Simulation summary

GeSiN2O (Cm)
functional: HSEsol
computed direct band gap: 4.813 eV

tin(IV) nitride (P31c)
functional: LDA
remark: doubtful: it includes the strain energy of another functional's geometry
heat of formation: 0.0 eV atom⁻¹

CoPd2Si6 (P-3m1)
functional: SevenNet-l3i5 (machine-learned potential)
remark: doubtful: it relaxed to a cell whose proportions differ from the given one's by over 8%; without LO-TO splitting
ω_max(Γ): 382 cm-1

ordered Cd0.2Zn0.8S (R3m)
functional: PET-OMat-S (machine-learned potential)
mean atomic volume: 21 Å^3/atom

LiPd2Sn (Fm-3m)
functional: PET-OMat-S (machine-learned potential)
mean atomic volume: 16 Å^3/atom
measured: volume = 15.36 Å³/atom (diffraction)

Ag2Cu2OS (Cmm2)
functional: PBE
computed energy band gap: 0.6 eV

Lu3Mn3Ga2Si (P-6), -2% biaxial strain in the (0001) plane
functional: PET-OMat-S (machine-learned potential)
strain energy: 4.249 meV atom⁻¹
mean in-plane stress (negative in compression): -1.859 GPa

ordered NbAs0.5P0.5 (Pc), -1.5% [100] uniaxial strain, lateral dimensions fixed
functional: PBEsol
strain energy: 5.445 meV atom⁻¹
uniaxial normal stress (compression negative): -6.849 GPa

Zr2GeSiO8 (I-4)
functional: PBEsol
crystallographic density D_x: 5.630 g/cm3
avg. NN distance r_NN: 1.790 Å
lattice parameter a: 4.805 Å
cell parameter along the c axis: 10.51 Å
mean distance between the zirconium site and the 8 closest atoms: 2.200 Å

Gd3Cu6Ga2 (Im-3m)
functional: PBE+U
computed E_CBM − E_VBM over the mesh k-points only (may exceed the true E_g, taken as 0 if below 0.1 eV): 0.00 eV

B19 TiPd, +3% strain applied along the [010] axis
functional: PBE
D(E) averaged from about 0.2 eV below to about 0.2 eV above E_F: 1.370 states/eV per atom
Fermi velocity averaged over the Fermi surface: 2.594 10⁵ m/s
strain energy: 8.294 meV atom⁻¹
uniaxial normal stress (compression negative): 4.996 GPa

BiVS4 (P2/m)
functional: PBE+D3(BJ)
computed energy band gap: 0.0 eV

HfSn3O8 (Cmmm), -1.5% biaxial strain in the (001) plane
functional: PBE
remark: without LO-TO splitting
ω_max(Γ): 754 cm-1

copper(II) oxide (P42/mmc), +4.5% shear deformation between [110] and [001]
functional: PW91
D(E) averaged from about 0.2 eV below to about 0.2 eV above E_F: 0.561 states/eV per atom
Fermi velocity averaged over the Fermi surface: 2.915 10⁵ m/s

Pb2SnTiO6 (P4/mmm), external pressure of 2 GPa
functional: PBE
remark: doubtful
average electron effective mass: 0.70 m_e

PbSi3 (R3m), constrained to the SnSi3 lattice
functional: LDA
remark: without LO-TO splitting
ω_max(Γ): 482 cm-1

Al3PAsSb (Cm)
functional: PET-OMat-S (machine-learned potential)
K_0: 63 GPa

KBa4Sb3O (I4/mcm), (010) biaxial strain, ε = -0.75%
functional: r2SCAN
strain energy: 0.700 meV atom⁻¹
mean in-plane stress (negative in compression): -0.415 GPa

ordered NiGe0.25Si0.75 (R3)
functional: PBE
D(E) averaged from about 0.2 eV below to about 0.2 eV above E_F: 0.361 states/eV per atom

ordered Ge0.5Si0.5C (R3m)
functional: r2SCAN+rVV10
mean atomic volume: 15 Å^3/atom

alpha-Ta5Si3 (I4/mcm), +2.4% biaxial strain in the (001) plane
functional: PBEsol
out-of-plane strain normal to (001): -1.738 %

Sn3As4 (P63/m)
functional: r2SCAN
D(E) averaged from about 0.4 eV below to about 0.4 eV above E_F: 0.237 states/eV per atom

Al5AsSb4 (R3m)
functional: WC
computed direct band gap: 0.439 eV

Cu2GaAlO4 (Pnnm), (001) biaxial strain, ε = -4.5%
functional: HSEsol
computed direct band gap: 3.452 eV